Computed values

## Y2VO5 (C2/c), substitutional Sb impurity at the vanadium site, 1 in 4
revM11 results
remark: doubtful
calculated largest gap near EF: 8.625 eV

## Sr2Zn3O5 (Immm), neutral O-site vacancy (site 3 of 3), 50-atom cell
r2SCAN results
calculated largest gap near EF: 0.943 eV
calculated E_LUMO − E_HOMO: 0.943 eV

## BiSbOS2 (Cmme), N substituting for S (4-fold site), 1 in 12
rVV10 results
calculated largest gap near EF: 0.213 eV
calculated E_LUMO − E_HOMO: 0.000 eV

## CsRbCd2P2 (P-3m1)
PBEsol+D3(BJ) results
calculated largest gap near EF: 0.200 eV
calculated E_LUMO − E_HOMO: 0.200 eV

## Bi4As2S3 (P-3m1)
r²SCAN+D3(BJ) results
calculated largest gap near EF: 0.801 eV
calculated E_LUMO − E_HOMO: 0.801 eV

## AlSb, substitutional Nb impurity at the Al site, 1 in 16
HSE06 results
calculated largest gap near EF: 1.531 eV
calculated E_LUMO − E_HOMO: 1.531 eV
cell spin magnetic moment: 2 μB
highest spin magnetic moment among all atomic sites: 1.545 μB
expt.: undoped AlSb (F-43m): band gap 1.6 eV (300 K)

## AgAlSSe (I2_12_12_1), substitutional Ge impurity at the Al site, 1 in 8
PBEsol results
calculated largest gap near EF: 0.736 eV
calculated E_LUMO − E_HOMO: 0.000 eV

## Bi6S11I (C2/m), close pair
r²SCAN+D3(BJ) results
calculated largest gap near EF: 1.583 eV
calculated E_LUMO − E_HOMO: 1.583 eV

## BeCd2HgTe4 (Pmm2)
PBEsol+D3(BJ) results
calculated largest gap near EF: 0.502 eV
calculated E_LUMO − E_HOMO: 0.502 eV

## SiTeI (C2/m), substitutional Se impurity at the Te site, 8.33% Se
optPBE-vdW results
remark: doubtful: the k-mesh, or the interpolation on it, may be too coarse
calculated largest gap near EF: 0.985 eV
calculated E_LUMO − E_HOMO: 0.985 eV

## Lu2Ga2B4O11N (P1)
PBEsol results
remark: doubtful
calculated largest gap near EF: 3.248 eV

## Zr3S2Se4, neutral Se-site vacancy (site 2 of 2) in a sheet, 27-atom cell
PBEsol results
calculated largest gap near EF: 0.899 eV
calculated E_LUMO − E_HOMO: 0.000 eV

## ordered Ga0.25Al0.75N (I-42m), substitutional O impurity at the N site, 1 in 20
r²SCAN+D4 results
calculated largest gap near EF: 3.846 eV
calculated E_LUMO − E_HOMO: 0.000 eV
expt.: Ga0.25Al0.75N (alloy, wurtzite, P63mc): band gap 5.25 eV (film, 300 K, deep-UV photoluminescence)

## KGaSe2 (C2/c), substitutional As impurity at the Se site, 1 in 16
DD-PBE0 results
remark: doubtful
calculated largest gap near EF: 2.125 eV

## SrLaAuSTe2 (Cmcm)
sX-LDA results
calculated largest gap near EF: 1.121 eV
calculated E_LUMO − E_HOMO: 1.121 eV

## GaAl6BN8 (F-43m)
r²SCAN+SOC results
calculated largest gap near EF: 3.820 eV
calculated E_LUMO − E_HOMO: 3.820 eV